MoNbW5 (space group Cm, #8) (+3% biaxial strain parallel to (001)) was studied in DFT-LDA, where its density of states within about 0.2 eV of the Fermi level equals 0.436 states/eV per atom.

B3Hf2Nb2 (space group C2/m, #12) (+2% (001) biaxial strain, out-of-plane dimension fixed) was studied in r2SCAN meta-GGA, where its density of states within about 0.2 eV of the Fermi level equals 0.414 states/eV per atom and its mean in-plane stress, positive in tension equals 7.323 GPa.

Within TM, Ba3S6Ta (space group C2/m, #12) is found to have a density of states within about 0.2 eV of the Fermi level of 1.173 states/eV per atom.

Within optB88-vdW, Ta2CoAg (space group Pmm2) is found to have a density of states within about 0.2 eV of the Fermi level of 1.065 states/eV per atom, a mean Fermi velocity of 2.600 10⁵ m/s, a spin polarisation near the Fermi level of -0.88 % and a largest spin moment on one atom of 0.066 μB.

UIr3B2 (space group P6/mmm) (+1.5% uniaxial strain along [0001]) was studied in DFT-LDA, where its density of states within about 0.2 eV of the Fermi level equals 1.323 states/eV per atom, its spin polarisation near the Fermi level equals 68.59 %, its largest spin moment on one atom equals 1.669 μB, its energy relative to the unstrained cell equals 2.093 meV/atom and its uniaxial stress, positive in tension equals 3.820 GPa.

As2MoP2W (space group Cm, #8) (+1.5% biaxial strain parallel to (010)) was studied in DFT (PBEsol), where its density of states within about 0.2 eV of the Fermi level equals 0.178 states/eV per atom, its energy relative to the unstrained cell equals 7.729 meV/atom and its mean in-plane stress, positive in tension equals 5.288 GPa.

Within DFT-LDA, UAuCu4 (space group F-43m) (+0.8% uniaxial strain along [001]) (remark: not the ground state) is found to have a density of states within about 0.2 eV of the Fermi level of 1.990 states/eV per atom, a spin polarisation near the Fermi level of 84.78 % and a largest spin moment on one atom of 1.253 μB.

Within r2SCAN+rVV10, germanium monoxide (space group Pmma, #51) is found to have a density of states within about 0.2 eV of the Fermi level of 0.027 states/eV per atom.

Within DFT-LDA, Pt2S6Ta (space group C2/m, #12) is found to have a density of states within about 0.2 eV of the Fermi level of 0.580 states/eV per atom.

AgAu (space group Pmma, #51) was studied in DFT (PBEsol), where its density of states within about 0.2 eV of the Fermi level equals 0.285 states/eV per atom and its mean Fermi velocity equals 10.89 10⁵ m/s.

Within AM05, O6Pb2RuTa (space group P4/mmm, #123) (+1% biaxial strain parallel to (110)) is found to have a density of states within about 0.2 eV of the Fermi level of 0.358 states/eV per atom, a spin polarisation near the Fermi level of -23.54 % and a largest spin moment on one atom of 0.558 μB.

Within HISS, Ba2BiCu4Sn3 (space group P-4m2, #115) (remark: doubtful) is found to have a density of states within about 0.2 eV of the Fermi level of 0.433 states/eV per atom.

Within TM, CaFeP2Ru (space group I-4m2, #119) is found to have a density of states within about 0.2 eV of the Fermi level of 0.389 states/eV per atom.

La6CoSn2 (space group P-62m) (-1.5% biaxial strain in the (0001) plane) was studied in r2SCAN+rVV10, where its density of states within about 0.2 eV of the Fermi level equals 1.223 states/eV per atom, its energy relative to the unstrained cell equals 3.435 meV/atom and its mean in-plane stress, positive in tension equals -1.200 GPa.

Within DFT-LDA, Y3PbC (space group Pm-3m) (+1.6% biaxial strain in the (110) plane) is found to have a density of states within about 0.2 eV of the Fermi level of 0.492 states/eV per atom.

GaRh2W (space group I4/mmm, #139) was studied in TASK, where its density of states within about 0.2 eV of the Fermi level equals 0.618 states/eV per atom and its mean Fermi velocity equals 3.817 10⁵ m/s.

Within rMS-RPBEl, HgPbSe2 (space group Amm2, #38) (pressure: 4 GPa) is found to have a density of states within about 0.2 eV of the Fermi level of 0.291 states/eV per atom and a mean Fermi velocity of 4.882 10⁵ m/s.

Within DFT (PBEsol), Fe3Mn (space group R-3m, #166) (ε_[0001] = -1.2%, uniaxial) is found to have a density of states within about 0.2 eV of the Fermi level of 1.160 states/eV per atom, a mean Fermi velocity of 2.824 10⁵ m/s, a spin polarisation near the Fermi level of 45.85 %, a largest spin moment on one atom of 1.978 μB, an energy relative to the unstrained cell of 1.600 meV/atom and a uniaxial stress, positive in tension of -4.449 GPa.

SrCuF6 (space group R-3m) was studied in MS-PBEl, where its density of states within about 0.2 eV of the Fermi level equals 0.299 states/eV per atom, its spin polarisation near the Fermi level equals 99.96 % and its largest spin moment on one atom equals 0.626 μB.

Within DFT-LDA, Al5Cr2V2 (space group Immm, #71) (+1% biaxial strain parallel to (001)) is found to have a density of states within about 0.2 eV of the Fermi level of 0.764 states/eV per atom, a spin polarisation near the Fermi level of -3.18 % and a largest spin moment on one atom of 1.520 μB.

Within DFT (PBEsol), CHfMoN (space group P3m1, #156) (in the NbMoCN lattice) is found to have a density of states within about 0.2 eV of the Fermi level of 0.344 states/eV per atom.

Hf2ZrSe4Te2 (space group Cm) was studied in DFT-LDA, where its density of states within about 0.2 eV of the Fermi level equals 0.174 states/eV per atom.

Within DFT (PBEsol), GaInNb6 (space group Pm-3, #200) (ε_[111] = +2.4%, uniaxial) (remark: doubtful: the cells may differ in a second way, such as a distortion that only some of them made, so their differences needn't come from the stated change) is found to have a density of states within about 0.2 eV of the Fermi level of 1.336 states/eV per atom and an energy relative to the unstrained cell of 1.296 meV/atom.

Within DFT (PBEsol), CuIn3Mn2 (space group P4/mmm, #123) is found to have a density of states within about 0.2 eV of the Fermi level of 0.490 states/eV per atom, a spin polarisation near the Fermi level of -17.48 % and a largest spin moment on one atom of 3.036 μB.

Within SCAN+rVV10, Pt2In (space group Fm-3m) (at 15 GPa) is found to have a density of states within about 0.2 eV of the Fermi level of 0.327 states/eV per atom, a mean Fermi velocity of 9.446 10⁵ m/s and an enthalpy relative to the P63/mmc structure of 438.8 meV/atom.

AgSn2Se3 (space group Immm) was studied in r2SCAN meta-GGA, where its density of states within about 0.2 eV of the Fermi level equals 0.336 states/eV per atom.

Within DFT-LDA, Au3AgIn5 (space group I-4m2) is found to have a density of states within about 0.2 eV of the Fermi level of 0.323 states/eV per atom.

Within AM05, P2SiZr6 (space group P-62m, #189) is found to have a density of states within about 0.2 eV of the Fermi level of 0.346 states/eV per atom.

Within r2SCAN+SOC, FeAl (space group Pm-3m) is found to have a density of states within about 0.2 eV of the Fermi level of 1.057 states/eV per atom, a largest spin moment on one atom of 0.884 μB and a largest orbital moment on one atom, in size of 0.046 μB. When FeAl (Pm-3m) is measured, the ordered moment is 0 μB (for Fe).

HfPtSe6V (space group P3m1, #156) was studied in rev-vdW-DF2, where its density of states within about 0.2 eV of the Fermi level equals 0.355 states/eV per atom, its spin polarisation near the Fermi level equals 67.14 % and its largest spin moment on one atom equals 1.361 μB.

Within HSE06 hybrid DFT, CdPd6 (space group R-3, #148) is found to have a density of states within about 0.2 eV of the Fermi level of 0.687 states/eV per atom.

cadmium telluride (space group I4/mmm, #139) was studied in rVV10, where its density of states within about 0.2 eV of the Fermi level equals 0.377 states/eV per atom and its mean Fermi velocity equals 5.595 10⁵ m/s.